| Compound | Symmetry | Case | Theory | Remark | Result | observed |
|---|---|---|---|---|---|---|
| tetragonal scandium tin oxide (Sc2SnO2) | I4/mmm, No. 139 | - | DFT-PBEsol | - | wavenumber of the lowest-lying optical phonon at the Brillouin zone centre (negative if imaginary) 64.90 1/cm | - |
| trigonal discandium carbide | P-3m1, No. 164 | La_Sc, 1-in-18 replacement | vdW-DF | doubtful: it includes the strain energy of another functional's geometry | energy of substitution 1.02 eV | - |
| tetragonal manganese rhodium sulfide (MnRh2S4) | I4_1/amd, No. 141 | - | DFT (LDA) | - | largest local spin magnetic moment μ_spin 3.931 μ_B | - |
| monoclinic ruthenium oxide (Ru2O5) | C2/m, No. 12 | - | DFT (r2SCAN) | - | enthalpy of formation -0.91 eV/atom | - |
| cubic nickelous oxide | Fm-3m, No. 225 | C_O, 1-in-16 replacement | hybrid DFT (HSE06) | not the ground state; doubtful: the cell's symmetry or starting geometry may have kept it from a lower structure | calculated energy gap between occupied and unoccupied states 0.000 eV | - |
| Ta2NbGa2 | P4/mbm | (100) surface, 13.7 Å film | DFT (LDA) | doubtful: it includes the strain energy of another functional's geometry | surface energy γ 3.00 J m-2 | - |
| monoclinic CaPd6Cu6 intermetallic | C2/m, No. 12 | neutral V_Cu (site 2 of 2), 26-atom cell, μi = μi(pure element) | DFT (r2SCAN) | - | defect formation energy 1.26 eV | - |
| monoclinic Ba2BiTaO6 | - | Ru_Ta, 1-in-4 replacement | N12 | - | cell spin magnetic moment 3 μ_B; largest local spin magnetic moment μ_spin 1.923 μ_B | - |
| monoclinic lanthanum yttrium arsenide (LaY5As6) | C2/m, No. 12 | - | DFT (r2SCAN) | - | enthalpy of formation -1.83 eV/atom | - |
| MgRhF6 | R-3 | Sb substituting for Rh, 1 in 4 | DFT-PBEsol | - | density of states within about 0.4 eV of the Fermi energy 0.510 states/eV per atom; DOS spin polarization near EF -41.25 %; cell spin magnetic moment 2 μ_B; largest local spin magnetic moment μ_spin 0.399 μ_B | - |
| monoclinic Ag2 Cs1 Hf1 Rb1 Se4 | P2, No. 3 | Bi_Hf, 1-in-4 replacement | DFT (r2SCAN) | - | energy of substitution 5.19 eV | - |
| tetragonal Ni2AuCu intermetallic | P4mm, No. 99 | (110) facet, 7.7 Å thick film | DFT (r2SCAN) | - | magnetic moment per atom 0.33 μB/atom | - |
| Ca2AlGeAs | P-1 | P substituting for As, 1 in 6 | AM05 | doubtful: it includes the strain energy of another functional's geometry | energy of substitution -0.02 eV | - |
| trigonal CoNiCu4 intermetallic | P3m1, No. 156 | (11-20) facet, 7.5 Å thick film | AM05 | - | work function 4.10 eV | - |
| tetragonal Ca3In12Sn intermetallic | P4/mmm, No. 123 | Pb_In (site 3 of 5), 1-in-24 replacement | optB88-vdW | doubtful: it includes the strain energy of another functional's geometry | energy of substitution 0.09 eV | - |
| Sr2P2O7 | C2/m | (110) surface, 5.7 Å film | DFT-PBEsol | - | CBM depth below vacuum 1.49 eV | - |
| In2Te3 | Cm | Sb substituting for Te (3-fold site), 1 in 21 | DFT (r2SCAN) | doubtful: it includes the strain energy of another functional's geometry | energy of substitution 1.00 eV | - |
| Ni3AuPb6 | C2/m | - | WC | - | calculated band-gap energy 0.00 eV | - |
| orthorhombic NbW2 intermetallic | Cmmm, No. 65 | (010) facet, 13.5 Å thick film | SOGGA | - | work function 4.60 eV | - |
| tetragonal Ge2 N1 Sc2 Y2 | I4/mmm, No. 139 | (100) facet, 4.3 Å thick film | DFT (r2SCAN) | - | density of states within about 0.2 eV of the Fermi energy 1.031 states/eV per atom | - |
| orthorhombic magnesium carbodiimide | Pnma, No. 62 | (010) facet, 8.1 Å thick film | DFT-PBEsol | - | ionization potential (IP) 5.38 eV | - |
| zircon scandium orthovanadate | - | (110) facet, 9.6 Å thick film | r2SCAN+D3(BJ)-ATM | - | ionization potential (IP) 8.08 eV | - |
| tetragonal lanthanum iridium platinum phosphide (La2Ir2Pt2P3) | I-4m2, No. 119 | - | DFT-PBEsol | - | bulk modulus K 174 GPa | - |
| trigonal ordered PtS0.8Se1.2 | P-3m1, No. 164 | neutral Pt_i, 60-site supercell | r2SCAN+D3(BJ) | - | calculated energy gap between occupied and unoccupied states 0.019 eV | - |
| monoclinic tantalum diarsenide | C2/m, No. 12 | - | DFT (r2SCAN) | - | lattice constant a 9.367 angstrom; length of lattice vector b 3.422 angstrom; cell parameter along the c axis 7.797 angstrom | a = 9.337, b = 3.385, c = 7.771 Å (monoclinic OsGe2-type, C2/m setting, powder XRD, on the paper's own axes) |
| In5Ga2P4As3 | Cm | - | PBE0 | - | calculated width of the largest electronic gap close to EF 1.264 eV; calculated energy gap between occupied and unoccupied states 1.264 eV | - |
| monoclinic Co2 Ge3 O8 | C2/m, No. 12 | (110) facet, 14.7 Å thick film | r2SCAN+rVV10 | doubtful: it includes the strain energy of another functional's geometry | surface energy γ 1.44 J m-2 | - |
| K3Ni2F7 | I4/mmm | O substituting for F (site 3 of 3), 1 in 14 | r2SCAN+rVV10 | not the ground state | energy of substitution 3.13 eV | - |
| tetragonal sodium aluminum selenide (NaAlSe2) | I4/mcm, No. 140 | (100) facet, 7.5 Å thick film | r2SCAN+D3(BJ)-ATM | - | surface energy γ 0.27 J m-2 | - |
| orthorhombic nickel monoboride | Cmcm, No. 63 | Se_B, 1-in-12 replacement | optB88-vdW | - | density of states within about 0.4 eV of the Fermi energy 0.414 states/eV per atom | - |
| Sc5As4Se | C2/m | Bi substituting for As (site 2 of 2), 1 in 12 | DFT (r2SCAN) | - | density of states within about 0.4 eV of the Fermi energy 0.235 states/eV per atom | - |
| orthorhombic zirconium gold carbide (Zr3AuC) | Cmcm, No. 63 | (110) facet, 6.5 Å thick film | DFT-PBEsol | - | density of states within about 0.2 eV of the Fermi energy 0.691 states/eV per atom | - |